First-principles data

1. monoclinic Y2GaAlN4 (P2/m, No. 10): PBEsol V/N 11.6 Å³ per atom
2. hexagonal Nb2NiCo3 (P6_3/mmc, No. 194): PBEsol V/N 12.3 Å³ per atom
3. trigonal HfTi2Mo3N6 (P3m1, No. 156), under biaxial strain of +0.8% in the (0001) plane: PET-OMAD-S (machine-learned potential) V/N 10.1 Å³ per atom
4. orthorhombic CoNi2B3 (Amm2, No. 38): MACE-MPA-0 (machine-learned potential) V/N 7.9 Å³ per atom
5. orthorhombic CuHg3S4 (Pmm2, No. 25), under biaxial strain of -2% in the (010) plane: PET-OMAD-S (machine-learned potential) V/N 22.3 Å³ per atom
6. trigonal GeBi2In2Se7 (P-3m1, No. 164): LDA V/N 25.0 Å³ per atom
7. zinc-blende GaSb (F-43m, No. 216), under biaxial strain of +1.5% in the (110) plane: PBEsol V/N 30.0 Å³ per atom
8. HfZrTi2Mo2N6 (Pm), -2% biaxial strain in the (001) plane: PBE V/N 10.4 Å³ per atom
9. CsCl-type AuMg: PET-OMat-S (machine-learned potential) V/N 18.0 Å³ per atom [lab value: volume 17.48 Å³/atom (diffraction)]
10. trigonal HfZrMoN3 (P3m1, No. 156): MACE-MPA-0 (machine-learned potential) V/N 11.4 Å³ per atom
11. orthorhombic ordered Sn0.25Ge0.75O (Cmmm, No. 65): PBE V/N 14.2 Å³ per atom
12. TiCo2Be (Fm-3m), +0.75% biaxial strain in the (110) plane: PET-OMat-S (machine-learned potential) V/N 11.0 Å³ per atom
13. rock-salt AlAs (Fm-3m), +1.5% biaxial strain in the (001) plane: PBE V/N 19.2 Å³ per atom [lab value: unstrained AlAs (F-43m): volume 22.67 Å³/atom (diffraction)]
14. trigonal ordered Mg0.5Zn0.5Te (P3m1, No. 156), under biaxial strain of -1.6% in the (0001) plane: PBEsol V/N 30.0 Å³ per atom
15. hexagonal PdSn (P6_3/mmc, No. 194): PET-OMAD-S (machine-learned potential) V/N 19.7 Å³ per atom [lab value: PdSn (Pnma): volume 18.74 Å³/atom (diffraction)]
16. monoclinic PdNi3Si4 (Pm, No. 6), uniaxial strain ε = +0.5% along [100]: GFN1-xTB (tight binding) (remark: doubtful: it relaxed to a cell whose proportions differ from the given one's by over 8%) V/N 14.4 Å³ per atom
17. β-quartz GeO2: SevenNet-0+D3(BJ) (machine-learned potential) V/N 16.5 Å³ per atom [lab value: GeO2 (P42/mnm): volume 9.26 Å³/atom (diffraction)]
18. tetragonal ordered Zn0.5Cd0.5O (P4/mmm, No. 123): LDA V/N 11.2 Å³ per atom
19. tetragonal Ba2ZrTiO6 (P4/mmm, No. 123), uniaxial strain ε = +3% along [001]: r2SCAN+rVV10 V/N 14.0 Å³ per atom
20. rhombohedral ordered Ge0.6Si0.4 (R3m, No. 160), under biaxial strain of +1.5% in the (100) plane: GFN1-xTB (tight binding) V/N 23.8 Å³ per atom
21. orthorhombic ordered Mg0.6Cd0.4O (Immm, No. 71), under biaxial strain of +1% in the (001) plane: LDA V/N 10.9 Å³ per atom
22. tetragonal PtS (P4_2/mmc, No. 131), under biaxial strain of +1% in the (001) plane: SevenNet-0 (machine-learned potential) V/N 19.4 Å³ per atom [lab value: unstrained PtS (P42/mmc): volume 18.36 Å³/atom (diffraction)]
23. tetragonal HgInAlTe4 (I-4, No. 82): PET-OMAD-S (machine-learned potential) V/N 32.7 Å³ per atom
24. HfTi2IrSi4 (Pm), +1.2% biaxial strain in the (001) plane: r²SCAN V/N 15.1 Å³ per atom